Calculated properties

[PBE] GeVCSn [P3m1, #156], on the lattice of GeTaCSn: density of states within about 0.2 eV of the Fermi level = 0.718 states/eV per atom, mean Fermi velocity = 2.780 10⁵ m/s, spin polarisation near the Fermi level = 47.82 %, largest spin moment on one atom = 1.459 μB
[GLLB-SC] Bi2S3, sheet: electron effective mass = 0.18 electron masses
[SevenNet-l3i5 (machine-learned potential)] W2Rh3Co3 [Amm2, #38], +3% uniaxial strain along [001]: uniaxial stress, positive in tension = 4.289 GPa
[PBE] In3GaO6 [R3, #146], -0.8% biaxial strain in the (0001) plane (remark: doubtful): hole mass (harmonic mean over directions) = 1.615 m_e
[PET-OMAD-S (machine-learned potential)] Sc4AlInN6 [C2/m, #12], -0.5% uniaxial strain along [010]: volume = 10.9 Å³ per atom
[r2SCAN] Hf5C3Si2 [C2/m], at 3 GPa: volume = 14.7 Å³ per atom
[MACE-MPA-0 (machine-learned potential)] TaNb3As2P2 [Cm, #8], +0.5% biaxial strain in the (001) plane: volume = 16.6 Å³ per atom
[PBE] rhombohedral silver bismuth selenide, +3% uniaxial strain along [0001]: lattice constant a = 4.158 Å, lattice constant c = 20.46 Å, density = 7.720 g/cm³, mean distance to the nearest neighbour = 2.924 Å, shortest distance from Ag to its first shell of neighbours = 2.904 Å, longest distance from Ag to its first shell of neighbours = 2.904 Å; vs measured: unstrained AgBiSe2 (P-3m1): density 7.95 g/cm³ (300 K, X-ray density); unstrained AgBiSe2 (R-3m): a = 4.165, c = 19.793 Å (diffraction)
[PBEsol] Ba2FeVO6 [Pmm2], -3% biaxial strain in the (100) plane: calculated band gap = 0.00 eV
[PBE] CuGaSSe [Cc, #9]: lattice constant a = 7.807 Å, lattice constant b = 7.809 Å, lattice constant c = 6.696 Å, density = 4.869 g/cm³, mean distance to the nearest neighbour = 2.343 Å, β of the conventional cell = 125.3 °
[GFN1-xTB (tight binding)] Mo3WS8 [Imm2, #44]: calculated band gap = 1.51 eV
[AM05] SnPbO3 [Amm2, #38]: electron effective mass = 0.26 electron masses
[PET-OMat-S (machine-learned potential)] NbWSi4 [C2/m, #12]: lowest optical phonon at the zone centre (negative if imaginary) = 167.3 cm⁻¹
[PET-OMAD-S (machine-learned potential)] Mg3Hg4S2Se5 [R3m, #160]: lowest optical phonon at the zone centre (negative if imaginary) = 14.60 cm⁻¹
[PBE] ZrSiC2 [P3m1], P3m1 order with 25% unlike pairs: volume = 13.5 Å³ per atom
[PBE] cubic perovskite barium titanium oxide: shear modulus (Hill average) = 106.4 GPa, Young's modulus (Hill average) = 262.2 GPa, elastic constant C11 = 282.6 GPa, elastic constant C12 = 103.4 GPa, elastic constant C44 = 119.3 GPa; vs measured: Young's modulus 120 GPa (cubic, ceramic, above Tc), C11 214 GPa (cubic), C12 140 GPa (cubic), C44 119 GPa (cubic); BaTiO3 (tetragonal, P4mm): shear modulus 67 GPa (293 K, polycrystal average from single-crystal data)
[GW (G0W0@PBE)] K3ClI2 [P-3m1, #164]: calculated smallest direct gap = 6.029 eV
[GFN1-xTB (tight binding)] W3ReS2Se6 [Pm, #6] (remark: doubtful: it relaxed to a cell whose proportions differ from the given one's by over 8%): volume = 18.4 Å³ per atom
[r2SCAN] BiGaS2Te [Imm2, #44]: density = 4.702 g/cm³, mean distance to the nearest neighbour = 2.468 Å, lattice constant a = 7.056 Å, lattice constant b = 7.460 Å, lattice constant c = 12.62 Å, mean distance from the Bi site to its 4 nearest neighbours = 2.839 Å
[PBEsol+D3(BJ)] hexagonal copper monoselenide, started as P63/mmc: density of states within about 0.4 eV of the Fermi level = 0.334 states/eV per atom
[PBEsol] Pd3PtAl3Ge [R3, #146]: lattice constant a = 6.912 Å, lattice constant c = 8.389 Å, density = 9.586 g/cm³, mean distance to the nearest neighbour = 2.569 Å, shortest distance from Pd to its first shell of neighbours = 2.562 Å, longest distance from Pd to its first shell of neighbours = 3.023 Å
[LDA] WVSiN [Pmm2, #25] (remark: doubtful): density of states within about 0.2 eV of the Fermi level = 0.544 states/eV per atom, mean Fermi velocity = 2.771 10⁵ m/s
[PBE0] Ge3C5 [P-43m, #215]: calculated band gap = 2.72 eV
[PBEsol] Sr2MgB2O6 [C2/m]: lowest optical phonon at the zone centre (negative if imaginary) = 104.8 cm⁻¹